Simulation summary

As measured, unstrained GeO2 (rutile, P42/mnm) has an optical gap of 5.35 eV (direct-allowed transition). At the r²SCAN level, rutile GeO₂ (No. 136) (+0.8% uniaxial strain along [001]) shows a calculated Eg of 2.31 eV.
According to r²SCAN0+SOC, monoclinic Al₃As₃Ga₂NP (No. 8) has a calculated Eg of 2.04 eV.
According to HISS, orthorhombic BaLiSScSe₂ (No. 63) (-1% biaxial strain in the (100) plane) has a calculated Eg of 2.42 eV.
At the HSE06 level, monoclinic GeSi₄Sn₃ (No. 3) (-1.2% uniaxial strain along [001]) shows a calculated Eg of 0.28 eV.
According to WC, Zr2Si2TeSe (P4mm) (+2% biaxial strain in the (110) plane) has a calculated Eg of 0.00 eV.
According to LDA, tetragonal AlGaNi₂ (No. 123) (on the lattice of Pd2AlGa) has a calculated Eg of 0.00 eV.
At the PBEsol level, monoclinic Ge₂Ru (No. 12) (at 10 GPa) shows a calculated Eg of 0.00 eV.
According to GW (G0W0 from r²SCAN), rhombohedral As₄Rh₄SSe₃ (No. 146) has a calculated Eg of 1.74 eV.
According to HSE06, CsBrF6 (R-3m) has a calculated Eg of 5.28 eV.
According to HSE06, tetragonal Al₄AsP₃ (No. 121) has a calculated Eg of 2.11 eV.
In experiments on unstrained MgO (Fm-3m), the band gap is 7.6 eV. At the AM05 level, cubic MgO (No. 225) (+3% shear strain between [001] and [110]) shows a calculated Eg of 4.58 eV.
According to evGW@r²SCAN, monoclinic AlAsInP (No. 8) has a calculated Eg of 2.11 eV.
According to PBEsol, Au2HgGeS2Te2 (C2) has a calculated Eg of 0.88 eV.
In experiments on NiSi (Pnma), the band gap is 0 eV (metallic, no gap). According to PBEsol, NiSi (P63/mmc) has a calculated Eg of 0.00 eV.
At the HSE06+D3(BJ) level, trigonal GaIn₂Se₂Te (No. 156) (+0.8% uniaxial strain along [11-20]) shows a calculated Eg of 0.76 eV.
In the lab, Cu3Se4Ta (P-43m) shows a band gap of 2.35 eV. According to HSE12s, cubic Cu₃Se₄Ta (No. 215) has a calculated Eg of 1.30 eV.